Calculated properties

Within r2SCAN+rVV10, ordered Sc0.75Al0.25N [C2/m] is found to have a computed band gap of 0.68 eV.

Within HSE, Sn5Si2C [P3m1] (external pressure of 8 GPa) is found to have a lowest optical phonon at the zone centre (negative if imaginary) of 24.21 cm⁻¹.

Pb5Si3 [Amm2] was studied in HSE, where its energy of formation equals 0.40 eV per atom.

Within r²SCAN, ordered KYSe1.5S0.5 [Cm] is found to have a mean electronic relative permittivity of 4.745 and a long-wavelength refractive index (mean over directions) of 2.178.

ordered Cs2PtSTe0.5Se0.5 [Cm] (external pressure of 8 GPa) was studied in r²SCAN, where its lowest optical phonon at the zone centre (negative if imaginary) equals 33.47 cm⁻¹, its mean electronic relative permittivity equals 6.392 and its long-wavelength refractive index (mean over directions) equals 2.528.

MgGa2SnAs4 [I-42m] was studied in HSE, where its lattice constant a equals 5.854 Å, its lattice constant c equals 11.77 Å, its density equals 4.792 g/cm³, its mean distance to the nearest neighbour equals 2.514 Å and its mean distance from Ga to its 4 nearest neighbours equals 2.487 Å.

RuAlO4 [P2_1/c] was studied in GGA-PBEsol, where its density of states within about 0.4 eV of the Fermi level equals 0.560 states/eV per atom, its spin polarisation near the Fermi level equals -17.78 %, its shear modulus (Hill average) equals 111.8 GPa, its Young's modulus (Hill average) equals 290.2 GPa, its largest spin moment on one atom equals 0.390 μB and its Poisson's ratio (Hill average) equals 0.298.

Within r²SCAN, NbWPd2 [Pmmm] is found to have a resistivity at 300 K of 13.8 μΩ cm.

MgZn2Se2Te [Imm2] was studied in HSE, where its lowest optical phonon at the zone centre (negative if imaginary) equals 58.40 cm⁻¹.

ordered Al0.25In0.75P0.75Sb0.25 [Pm] (+2.4% strain applied along the [100] axis) was studied in PET-MAD-S 1.6 (machine-learned potential), where its volume equals 26.5 Å³ per atom.

Within r2SCAN+D3(BJ)-ATM, ordered Ba1.5Sr0.5N2Cl [P1] is found to have an energy of formation of -1.47 eV per atom.

ordered PdGe0.2Si0.8 [P4/mmm] (using the Ru5GeSi4 cell parameters) was studied in r²SCAN (remark: doubtful), where its density of states within about 0.2 eV of the Fermi level equals 0.276 states/eV per atom.

Within optB88-vdW, LiCu3 [Pmm2] (remark: doubtful) is found to have a mean Fermi velocity of 8.357 10⁵ m/s.

Within mBEEF, Cs2PdTe2 [Immm] is found to have a volume of 40.0 Å³ per atom.

LuSc2InGaN5 [Imm2] was studied in SevenNet-0+D3(BJ) (machine-learned potential), where its volume equals 11.6 Å³ per atom.

Within LDA, Ca2ZnAsSb [Cmc2_1] is found to have a hole mass (harmonic mean over directions) of 0.249 m_e.

Within PET-OMAD-S+D3(BJ) (machine-learned potential), mercury difluoride (HgF2) [Pnma] ([100] axis strained by +3%, remaining dimensions unchanged) is found to have a lowest optical phonon at the zone centre (negative if imaginary) of 32.91 cm⁻¹.

molybdenum(IV) sulfide (MoS2) [P4_2/mnm] was studied in PBEsol+DMFT, where its computed band gap equals 0.00 eV.

CoB [P-6m2] was studied in r²SCAN, where its computed band gap equals 0.00 eV. Measurements on CoB (Pnma) find a band gap of 0 eV (a metal, no gap).

Within BEEF-vdW, FeCoSn4 [I422] is found to have a density of states within about 0.4 eV of the Fermi level of 0.766 states/eV per atom, a spin polarisation near the Fermi level of -36.88 % and a largest spin moment on one atom of 2.018 μB.

AlB3As4 [R3m] (at 10 GPa) was studied in r²SCAN, where its change in volume equals -7.396 %.

Within MACE-MPA-0 (machine-learned potential), ordered TlO3Br0.5Cl0.5 [R3m] (remark: doubtful: it relaxed to a cell whose proportions differ from the given one's by over 8%) is found to have a volume of 20.0 Å³ per atom.

Within r2SCAN+rVV10, SrSnBr4 [P2/m] is found to have a volume of 35.2 Å³ per atom.

Within HISS, Sb2CrO2Te3 [I4/mmm] is found to have a volume of 21.2 Å³ per atom.

ordered Mg0.4Zn0.6S0.8Te0.2 [R3m] (+1.5% (0001) biaxial strain, out-of-plane dimension fixed) was studied in GGA-PBEsol, where its energy relative to the unstrained cell equals 4.192 meV/atom and its mean in-plane stress, positive in tension equals 1.951 GPa.

Within PET-OMAD-S (machine-learned potential), MgZnI2 [P63/mmc] (remark: without LO-TO splitting) is found to have a top optical phonon of 283 cm⁻¹.

MgRhNi2C [P4/mmm] was studied in r²SCAN, where its computed band gap equals 0.00 eV.

Within DD-RSH-CAM, zinc-blende magnesium telluride is found to have a computed band gap of 3.62 eV. When it is measured, the band gap is 3.6 eV.

Within rSCAN, ordered In0.5Al0.25Ga0.25P0.25As0.75 [Cm] is found to have a computed band gap of 0.95 eV.

Within r2SCANh, NaCl-type sodium bromide is found to have a volume of 25.9 Å³ per atom. In the lab, it shows a volume of 26.65 Å³/atom (305 K, diffraction).

Ru2CuAl [P4mm] was studied in r²SCAN, where its density of states within about 0.2 eV of the Fermi level equals 0.577 states/eV per atom, its mean Fermi velocity equals 2.375 10⁵ m/s, its Drude plasma energy (mean over directions) equals 3.035 eV, its Drude plasma energy (in the basal plane) equals 3.223 eV, its Drude plasma energy (along c) equals 2.620 eV and its resistivity times mean free path, ρλ (mean over directions) equals 22.08 10⁻¹⁶ Ω m².

Within r2SCAN+D3(BJ)-ATM, K2Ca2BiAs [P4mm] is found to have a computed smallest direct gap of 1.555 eV.